Simulation summary

We ran DFT (r2SCAN) on Pd2Fe7 (P-31m) (lattice fixed to that of Co2Fe7) (remark: doubtful: the cells may be in different spin or electronic states, so their differences needn't come from the stated change) and found that its Pd-site bond length averaged over the 12 nearest neighbours is 2.423 Å. When Y4ZnGa3 (P4/mmm) is calculated with PET-OMat-S (machine-learned potential), the modulus of rigidity (Hill average) is 27.74 GPa, the E_VRH is 72.57 GPa, the elastic tensor component C11 is 120.9 GPa, the elastic tensor component C12 is 11.18 GPa, the elastic tensor component C13 is 56.69 GPa and the elastic tensor component C33 is 75.99 GPa. Experiment gives unstrained RuAl (Pm-3m) a resistivity of 14.3 μΩ cm (polycrystal, 300 K, van der Pauw). When CsCl-type ruthenium monoaluminide (-3.6% uniaxial strain parallel to [001]) is calculated with DFT (r2SCAN), the 300 K lattice-scattering resistivity in the basal plane is 6.593 μΩ cm, the 300 K lattice-scattering resistivity along c is 6.194 μΩ cm, the EPC constant λ is 0.375 and the electron mean free path λ (300 K) is 9.361 nm. When NaYS2 (sodium yttrium sulfide) (P-3m1) is calculated with MS2, the formation enthalpy is -1.97 eV per atom.